Mg2Zn3SeS4 (space group I-4m2, no. 119), (100) face by r²SCAN+rVV10 => E_surf 0.68 J/m2
Nb3AlN (space group Cmcm, no. 63), (110) face by DFT-r2SCAN => electron work function 3.65 eV
Mg3Au2Zn (space group P-3m1, no. 164) by DFT-r2SCAN => magnetic moment per atom 0.00 μ_B/atom
CsDyS2 (space group R-3m, no. 166) by optB86b-vdW (remark: 4f moments left out) => magnetic moment per atom 0.00 μ_B/atom
Mo7TeF48 (space group Im-3m), (211) surface by r²SCAN+rVV10 => E_surf 0.04 J/m2
Rh2VTe2 (space group Pnma, no. 62) by r²SCAN+rVV10 => density 8.42 g/cm³, energy above the lowest-energy combination of other phases 121 meV atom⁻¹, E_coh 4.69 eV per atom, total DOS at the Fermi energy 0.56 per eV per atom
MnB (space group Cmcm, no. 63), (111) face by RPBE => Ead of H using RPBE -0.34 eV, Ead of S using RPBE -1.45 eV, RPBE adsorption energy difference E_ads(H) − E_ads(S) 1.11 eV
Ba5(AsO4)3F (space group P63/m) by DFT-HSE06 => computed Eg^dir 6.27 eV
pyrochlore Tl2Ru2O7 by DFT-r2SCAN (remark: the magnetic order is undecided) => maximum on-site magnetic moment 1.11 μ_B, μ_0M_s 0.00 T
Hf2TaC3 (space group Pnma, no. 62) by DFT-r2SCAN => B0 278 GPa
SrY2O4 (space group Pnma, no. 62), start: r²SCAN by GW (G₀W₀@r²SCAN) => computed energy gap 6.10 eV [observed: band gap 6.1 eV (vacuum-ultraviolet reflectance)]
Fe6AlGe (space group P4/mmm, no. 123) by DFT-r2SCAN => energy above the lowest-energy combination of other phases 32 meV atom⁻¹, E_coh 4.53 eV per atom, total DOS at the Fermi energy 0.55 per eV per atom